Computed values

| Crystal | Space group | Theory | ΔEf [eV per atom] | lab value |
|---|---|---|---|---|
| Sr₂Au₃Ge | No. 166 | GGA-PBEsol | -0.58 | - |
| NbCuSn | No. 194 | PET-OMAD-S (machine-learned potential) | -0.05 | - |
| AlPO₃Se | No. 1 | r²SCAN+rVV10 | -2.19 | - |
| CrB-type SrSi | Cmcm | optB88-vdW | -0.61 | formation enthalpy -0.5358 eV/atom (powder, 298 K, Knudsen effusion mass spectrometry and weight loss) |